* BeNa$_2$GeSe$_3$S [P1], biaxial ε$_∥$ = -0.75%, (001) plane: DFT-HSE06 theoretical lowest direct bandgap 3.276 eV
* Lu$_4$Ba$_3$O$_9$ [R32]: mBEEF theoretical lowest direct bandgap 4.006 eV [measured: Lu4Ba3O9 (R3): band gap = 5.64 eV (powder, diffuse reflectance)]
* Al$_2$O$_3$ (alumina) [R-3]: GW (G0W0@HSE06) theoretical lowest direct bandgap 9.476 eV [measured: Al2O3 (α, R-3c): band gap = 8.7 eV (single crystal)]
* HfIn$_2$Br$_2$I$_4$ [C2/m]: DFT-HSE06 theoretical lowest direct bandgap 2.950 eV
* CsKSe [P42/mmc], on the lattice of CsKS: DFT-HSE06 theoretical lowest direct bandgap 2.809 eV
* HfCuLiBr$_6$ [R3], applied [1-100]–[0001] shear of +2.25%: r2SCAN+D3(BJ)-ATM theoretical lowest direct bandgap 2.259 eV
* tetragonal zircon bismuth vanadate: MVS theoretical lowest direct bandgap 2.570 eV
* InGaBAlP4 [Pm], -3.6% uniaxial strain along [001]: TASK theoretical lowest direct bandgap 1.139 eV
* LiRbBr$_2$ [Immm], P = 6 GPa: DD-RSH-CAM theoretical lowest direct bandgap 7.354 eV
* TiSi$_3$C$_4$ [Amm2], biaxial ε$_∥$ = -2%, (001) plane: DFT-PBEsol theoretical lowest direct bandgap 1.514 eV
* AgNa$_2$AsS$_4$ [I-4]: DSH theoretical lowest direct bandgap 3.153 eV
* Zn$_3$MgO$_4$ [I4/mmm]: DFT-HSE06 theoretical lowest direct bandgap 4.278 eV [measured: Mg0.25Zn0.75O (alloy, wurtzite, P63mc): band gap = 3.8 eV (film, 300 K, optical absorption)]